DFT results

1. tetradymite-type Bi2Te2Se (R-3m), +3% strain applied along the [1-100] axis: LDA (remark: without LO-TO splitting) maximum zone-center phonon frequency (no LO-TO splitting) 148 cm⁻¹ [expt.: unstrained Bi2Te2Se (ordered tetradymite, quintuple layers Te-Bi-Se-Bi-Te, R-3m): highest zone-centre phonon = 154.6 cm⁻¹ (single crystal, 10 K, Raman scattering)]
2. monoclinic Sr6As3ICl2 (C2/m): PBEsol average ε∞ 6.051, directionally averaged long-wavelength refractive index 2.460
3. trigonal Ni2TiAs2 (P-3m1): LDA formation energy from the elements -0.6 eV per atom
4. hexagonal BeCsAs (P6_3/mmc): DD-RSH-CAM+SOC calculated lowest direct bandgap 1.530 eV
5. trigonal HgGeS (P3m1), +2.4% biaxial strain parallel to (0001), zero out-of-plane strain: LDA (remark: doubtful: it relaxed to a cell whose proportions differ from the given one's by over 8%) average DOS within approximately ±0.2 eV of the Fermi level 0.130 states/eV per atom, E_strain 6.211 meV/atom, average of the two in-plane principal stresses (tension taken as positive) 1.796 GPa
6. orthorhombic ordered Mg0.5Hg0.5Te (Pmn2_1), lattice parameters set to MgCdTe2 values: HSE06 calculated electronic band gap 1.3 eV
7. Bi2InTeSe3Cl (Cm): MS-PBEl (remark: doubtful: it includes the strain energy of another functional's geometry) formation energy from the elements -0.4 eV per atom
8. A-type Y2O3 (P-3m1): HSE12 calculated lowest direct bandgap 6.583 eV [expt.: Y2O3 (cubic, Ia-3): band gap = 5.6 eV]
9. triclinic InTlBa2Br5Cl (P1): PBEsol orientationally averaged effective hole mass (harmonic average) 1.523 m_e, Hill shear modulus 3.37 GPa, isotropic Young's modulus in the Voigt–Reuss–Hill (VRH) scheme 9.40 GPa, Poisson's ratio (Hill) 0.395, speed of sound (longitudinal, polycrystalline) 2.131 km s⁻¹
10. monoclinic Tl2HSBr (P2_1/m), +1% strain applied along the [100] axis: r2SCAN lowest optical-branch frequency at the BZ center (negative for an imaginary mode) 23.92 cm⁻¹, average ε∞ 5.600, directionally averaged long-wavelength refractive index 2.366
11. tetragonal GaZn3O4 (I-42m): HSE06 average DOS within approximately ±0.2 eV of the Fermi level 0.086 states/eV per atom
12. tetragonal Ru5WSi4 (P4/mmm): AM05 mean atomic volume 13 Å^3/atom